Ti3Co3GeSi2 (P-62m), at 6 GPa by DFT-PBEsol => calculated E_gap 0.00 eV
Al2PSb (R3m), at 0.5 GPa by RPBE => calculated E_gap 0.38 eV
In5Au6Ag (P3m1) by DFT-PBEsol => mean density of states in a window of roughly ±0.4 eV centred on EF 0.337 states/eV per atom
cubic rhenium trioxide by DFT-PBEsol => mean atomic volume 13.4 Å³/atom; vs experimental value: volume = 13.02 Å³/atom (diffraction)
fluorite-type CuAl2, relaxed from I4/mmm by EAM (force field) => mean atomic volume 17.0 Å³/atom; vs experimental value: CuAl2 (I4/mcm): volume = 14.96 Å³/atom (diffraction)
Ga5BAs6 (P3m1) by HSEsol => calculated direct gap Eg,dir 0.494 eV
In10GaGe (C2) by DFT-PBE => mean density of states in a window of roughly ±0.4 eV centred on EF 0.464 states/eV per atom
V2NbTaO10 (Pm), +1.2% (100) biaxial strain by DFT-r2SCAN (remark: doubtful: two programs disagree under PBEsol) => shortest bond length from V to its first coordination sphere 1.589 Å
AlScYN3 (C2/m) by DFT-PBE => lattice constant a 10.55 Å, b-axis length 3.219 Å, cell parameter along the c axis 9.060 Å, crystallographic density Dx 4.815 g/cm³, mean nearest-neighbor separation 2.162 Å, lattice angle β of the conventional cell 114.6 deg
In2P3 (C2/m) by DFT-PBEsol => mean density of states in a window of roughly ±0.2 eV centred on EF 0.228 states/eV per atom
Al2SeS, sheet, +1.5% biaxial strain in its plane by revPBE => calculated E_gap 1.98 eV
strontium chromium rhenium oxide (Fm-3m) by SevenNet-0 (machine-learned potential) => mean atomic volume 12.5 Å³/atom
YScInN3 (I4mm) by r2SCAN+rVV10 (remark: doubtful) => average electron effective mass 0.33 m_e
Pd4TiTe6Se4 (P3m1) by vdW-DF-cx => calculated E_gap 0.00 eV
LaYS3 (P3m1), -0.5% uniaxial strain along [11-20] by MACE-MPA-0+D3(BJ) (machine-learned potential) => lowest optical phonon frequency at Γ (imaginary shown as negative) 73.81 cm⁻¹
Nb2Ca4O9 (P-3m1) by SCAN (remark: doubtful: it includes the strain energy of another functional's geometry) => enthalpy of formation -3.05 eV/atom